Calculated properties

Hg3Zr [Pm-3m] was studied in DFT (PBE), where its average volume per atom equals 22.0 Å3/atom. Experimentally, it has a volume of 20.79 Å³/atom (diffraction).

Within r2SCAN+D4, Mo2O5Cl2 [C2/m] is found to have an average volume per atom of 18.1 Å3/atom.

Zr3LaN5 [Cm] was studied in DFT (r2SCAN), where its average volume per atom equals 14.7 Å3/atom.

AuThSi [P-6m2] was studied in r2SCAN+rVV10, where its average volume per atom equals 22.1 Å3/atom. In the lab, AuThSi (P-6m2) shows a volume of 21.81 Å³/atom (diffraction).